First-principles data

SnGe in F-43m, (110) surface, 4.3 Å film, hydrogen-capped / PBE+SOC / ionization potential 4.87 eV
Ba$_{3}$SrCl$_{8}$ in Pm-3m, no. 221 / DFT (PBEsol) / electron effective mass 0.61 m_e
D023 HfAl$_{3}$ in I4/mmm, no. 139 / DFT (LDA) / lattice constant a 3.930 Å / lattice constant c 16.89 Å / density 6.609 g/cm³ / mean distance to the nearest neighbour 2.779 Å / shortest distance between two atoms 2.779 Å [measured: a = 3.99, c = 17.15 Å (X-ray diffraction), density 6.31 g/cm³ (X-ray)]
Mg$_{3}$Cd(111) slab in Pm-3m, no. 221, 12.5 Å thick film / DFT (r2SCAN) (remark: doubtful) / density of states within about 0.2 eV of the Fermi level 0.413 states/eV per atom
CaGa$_{2}$As$_{2}$(11-20) slab in R-3m, no. 166, 8.1 Å thick film / DFT (PBE) / surface energy 0.68 J/m2
InGa$_{5}$N$_{6}$ in R3, no. 146, neutral N vacancy (site 3 of 4), 24-atom simulation cell, with respect to the elemental phases / DFT (PBEsol) / formation energy 3.04 eV
TaVC2 in P4/mmm, (110) surface, 10.8 Å film / DFT (PBEsol) / density of states within about 0.2 eV of the Fermi level 0.528 states/eV per atom
Mg$_{7}$ZnO$_{8}$ in P2/m, no. 10, Cl-on-O substitution (site 4 of 4), 12.5% Cl doping / DFT (PBE) / calculated widest gap near the Fermi level 0.700 eV / calculated gap between filled and empty levels 0.000 eV
La$_{2}$AgCuSb$_{4}$ in P-4m2, no. 115, neutral Cu vacancy, 32-atom simulation cell, with respect to the elemental phases / SevenNet-0 (machine-learned potential) / formation energy 0.34 eV
rhombohedral Ca$_{3}$SiO$_{5}$ in R3m, no. 160 / DFT (PBEsol) / lattice constant a 7.094 Å / lattice constant c 25.07 Å [measured: a = 7.15, c = 25.56 Å (hatrurite)]
CdZn$_{5}$S$_{5}$O in P3m1, no. 156 / DFT (LDA) (remark: doubtful: the cell and its end members may not have kept one structure) / energy of mixing from CdZn5O6 and CdZn5S6 in the P3m1 structure 72.16 meV/atom
CdI2-type TiTe$_{2}$, isolated sheet, 5 layers thick / rev-vdW-DF2 / work function 5.06 eV [measured: TiTe2 (1T-CdI2 type, P-3m1): work function 5.5 eV ((001) face, very-low-energy electron diffraction)]
SnPtS4 in P2/m, sheet, 4 layers / DFT (LDA) / electron affinity 5.21 eV
RhCo in Amm2, no. 38 / DFT (r2SCAN) (remark: doubtful: it includes the strain energy of another functional's geometry) / formation energy 0.03 eV/atom
Li$_{2}$NbBiO$_{6}$(11-20) slab in R-3, no. 148, 5.2 Å thick film / DFT (LDA) / electron affinity 5.88 eV
Sb$_{2}$STe$_{2}$ in R3m, no. 160 / DFT (LDA) / hole mass (harmonic mean over directions) 0.250 m_e
ZrTiSi$_{4}$(110) slab in F222, no. 22, 4.3 Å thick film / DFT (PBEsol) / work function 3.60 eV
Al$_{5}$P$_{2}$As$_{3}$(100) slab in I-4m2, no. 119, 7.9 Å thick film / r2SCAN+rVV10 / ionization potential 5.77 eV
Cs$_{2}$LiInCl$_{6}$ in Fm-3m, no. 225, O-on-Cl substitution, 16.7% O doping / DFT (PBEsol) / calculated widest gap near the Fermi level 2.900 eV / calculated gap between filled and empty levels 0.000 eV
PbSnSe$_{2}$(11-20) slab in R-3m, no. 166, 13.0 Å thick film / DFT (PBE) / ionization potential 4.55 eV
TaWMo$_{2}$ in Fm-3m, no. 225, neutral Mo-on-Ta antisite defect, simulation box of 32 atoms / DFT (PBEsol) / mean outward shift of the defect site's first shell of neighbours -0.020 Å / largest shift of a host atom 0.020 Å
Ba$_{2}$SrWO$_{6}$ in R-3, no. 148, neutral Ba vacancy, simulation box of 30 atoms / DFT (r2SCAN) / net spin moment of the cell 1.999 μB / largest spin moment on one atom 0.536 μB
Pa$_{3}$Sb$_{4}$ in I-43d, no. 220, Zr-on-Pa substitution, 8.33% Zr doping / DFT (r2SCAN) / lattice constant a 9.116 Å / mean distance from the doped site to its 8 nearest neighbours 3.105 Å / change in volume per atom -0.930 %
BaSrZrTiO$_{6}$ in Pm, no. 6 / DFT (PBE) (remark: doubtful) / mean distance to the nearest neighbour 2.164 Å